Computed values

Crystal  Space group  System  experiment  Theory  Superconducting Tc within the isotropic approximation to Eliashberg theory [K]
monoclinic Sc₆As₅S  C2/m, monoclinic  -  -  isotropic Eliashberg theory in r²SCAN  0.0
tetragonal ScMgMo  P4/nmm, tetragonal  -  -  isotropic Eliashberg theory in r²SCAN  0.0
rhombohedral Yb₂Zn₁₇  R3̄m, rhombohedral  -  -  isotropic Eliashberg theory in r²SCAN  0.0
monoclinic Sc₅ZrN₆  C2/m, monoclinic  -  -  isotropic Eliashberg theory in r²SCAN  0.0
Sm-type Li  -  -  superconducting temperature 0.0004 K (roughly)  isotropic Eliashberg theory in r²SCAN  0.2
monoclinic Sc₂Ti₂N₃  C2/m, monoclinic  -  -  isotropic Eliashberg theory in PBEsol  0.0
monoclinic Dy₂PdGa₃  Cm, monoclinic  -  -  isotropic Eliashberg theory in r²SCAN  0.4
rhombohedral Zr₄BN₃  R3̄m, rhombohedral  spin-orbit: if heavy  -  isotropic Eliashberg theory in r²SCAN  10.0
rhombohedral ZrNbC₂  R3̄m, rhombohedral  -  -  isotropic Eliashberg theory in PBEsol  3.7
fluorite-type CoSi₂  -  -  superconducting temperature 1.22 K  isotropic Eliashberg theory in r²SCAN  0.4
MoPt2  Immm  -  -  isotropic Eliashberg theory in PBEsol  0.8
rhombohedral Pd₂CuSi₄  R3̄m, rhombohedral  -  -  isotropic Eliashberg theory in r²SCAN  6.6